{"compound": "TiZn", "space_group": "Pm-3m", "system": "at the lattice parameters of TiFe", "method": "SevenNet-0 (machine-learned potential)", "remark": "without LO-TO splitting", "highest zone-center phonon [cm-1]": 324}
{"compound": "HfTaAl3C4", "space_group": "P-6m2", "method": "PET-OMat-S (machine-learned potential)", "elastic constant C44 [GPa]": 157.4}
{"compound": "HfWO5", "space_group": "C2", "system": "(100) plane strained biaxially by +3.6%", "method": "HSE06@PBE", "calculated smallest direct gap [eV]": 4.076}
{"compound": "CaTa2V2O11", "space_group": "R-3m", "method": "PBE+U", "volume [Å³/atom]": 14.9}
{"compound": "NbMo3S8", "space_group": "Pmm2", "system": "+4.5% uniaxial strain along [001]", "method": "r²SCAN+D3(BJ)", "volume [Å³/atom]": 18.7}
{"compound": "Cd5ZnS5Se", "space_group": "P3m1", "system": "at 0.5 GPa", "method": "DFT-PBE", "calculated band gap [eV]": 0.73}
{"compound": "Au2BiAsO8", "space_group": "C2", "system": "uniaxial [100] strain of +3%", "method": "HSE06@PBE", "calculated band gap [eV]": 2.43}
{"compound": "ordered Ta0.5Nb0.5N", "space_group": "P-6m2", "method": "DFT-PBE", "volume [Å³/atom]": 10.7}
{"compound": "body-centered cubic V", "method": "DFT-PBEsol", "density of states within about 0.2 eV of the Fermi level [states/eV per atom]": 1.714, "mean Fermi velocity [10⁵ m/s]": 4.092, "Drude plasma energy (mean over directions) [eV]": 8.439, "resistivity times mean free path, ρλ (mean over directions) [10⁻¹⁶ Ω m²]": 3.357, "measured": "plasma energy 5.16 eV (Drude fit by eye to infrared optical constants)"}
{"compound": "CrN", "space_group": "I4/mmm", "method": "WC", "calculated band gap [eV]": 0.00}
{"compound": "SnSeTe", "space_group": "R3m", "method": "rev-vdW-DF2", "density of states within about 0.2 eV of the Fermi level [states/eV per atom]": 0.675, "mean Fermi velocity [10⁵ m/s]": 6.217}
{"compound": "KBiRu2O6", "space_group": "P4/mmm", "method": "DFT-r2SCAN", "volume [Å³/atom]": 12.1}
{"compound": "MgAgCu", "space_group": "Imma", "method": "EAM (force field)", "bulk modulus [GPa]": 82}
{"compound": "In3Cu5O4", "space_group": "C2/m", "system": "15 GPa", "method": "DFT-PBE", "volume [Å³/atom]": 12.9}
{"compound": "ScCu2", "space_group": "I4/mmm", "system": "(001) plane strained biaxially by +0.8%", "method": "DFT-PBE", "remark": "without LO-TO splitting", "highest zone-center phonon [cm-1]": 252}
{"compound": "TaCoAl2", "space_group": "I4/mmm", "method": "DFT-PBEsol", "remark": "not the ground state", "density [g/cm³]": 8.545, "mean distance to the nearest neighbour [Å]": 2.675, "lattice constant a [Å]": 3.783, "lattice constant c [Å]": 7.982, "mean distance from the Co site to its 12 nearest neighbours [Å]": 2.724}
{"compound": "SrAuAs", "space_group": "P63/mmc", "system": "(10-10) plane strained biaxially by +3%", "method": "DFT-PBE", "remark": "doubtful: the k-mesh, or the interpolation on it, may be too coarse; without LO-TO splitting", "highest zone-center phonon [cm-1]": 142}
{"compound": "antifluorite Rb2S", "space_group": "Fm-3m", "system": "2 GPa", "method": "GW (G₀W₀@PBE)", "calculated smallest direct gap [eV]": 4.436}
{"compound": "WMoS3Se", "space_group": "P3m1", "system": "-1.5% biaxial strain in the (0001) plane", "method": "PET-OMAD-S+D3(BJ) (machine-learned potential)", "energy relative to the unstrained cell [meV/atom]": 7.411, "mean in-plane stress, positive in tension [GPa]": -4.743}
{"compound": "NbWSe2Te2", "space_group": "P3m1", "method": "DFT (LDA)", "remark": "doubtful: it includes the strain energy of another functional's geometry", "formation energy [eV/atom]": -0.48}
{"compound": "CdMnTe2", "space_group": "Cmmm", "system": "biaxially strained by +2% in the (100) plane, cell otherwise fixed", "method": "CHGNet 0.3.0 (machine-learned potential)", "energy relative to the unstrained cell [meV/atom]": 7.970, "mean in-plane stress, positive in tension [GPa]": 2.154}
{"compound": "MgCd2Zn3O6", "space_group": "P3m1", "system": "(0001) plane strained biaxially by +2%", "method": "DFT (LDA)", "remark": "doubtful: the gap is so narrow that the bands may be inverted", "electron effective mass [m_e]": 0.11}
{"compound": "Bi2Cr4O9", "space_group": "Pbam", "method": "DFT-r2SCAN", "largest spin moment on one atom [μB]": 2.930}
{"compound": "ordered Sc0.5Ga0.5N", "space_group": "P4/mmm", "system": "at the lattice parameters of ScAlN2", "method": "DFT-HSE06", "calculated smallest direct gap [eV]": 1.977}